DFT results

Crystal; Symmetry; expt.; Theory; Result
VBa₂Br₆; P2₁/c; -; HSE; computed smallest direct gap 4.26 eV
Pb₂SrBaO₆; Pmc2₁; -; HSE; computed smallest direct gap 1.09 eV
AlMg₂CuSe₄; I-4; -; HSE; computed smallest direct gap 2.76 eV
Sr2SnO4; Imma; Sr2SnO4 (Cmce): optical gap = 4.6 eV (roughly, at an unstated temperature, by optical absorption); HSE; computed smallest direct gap 3.53 eV
zinc-blende MgTe; -; "band gap = 3.5 eV (quoted in the Experimental column of Table 1), band gap = 3.6 eV; MgTe (wurtzite, P63mc): density = 3.85 g/cm³"; HSE; "computed smallest direct gap 3.27 eV; computed energy gap including spin-orbit interaction 2.99 eV; density 3.73 g/cm^3; E_hull (compound itself excluded from the hull) -505 meV per atom"
SnSi₂O₆; C2/c; -; HSE; "computed smallest direct gap 5.33 eV; computed energy gap including spin-orbit interaction 5.26 eV"
perovskite SnCaO₃; -; band gap = 4.6 eV (powder, diffuse reflectance), density = 5.572 g/cm³ (perovskite type, X-ray cell volume); r²SCANh; "computed smallest direct gap 4.29 eV; computed energy gap including spin-orbit interaction 4.18 eV; density 5.60 g/cm^3; E_hull (compound itself excluded from the hull) -28 meV per atom"
AlAgTe₂; I-42d; band gap = 2.35 eV (chalcopyrite); HSE; computed smallest direct gap 2.12 eV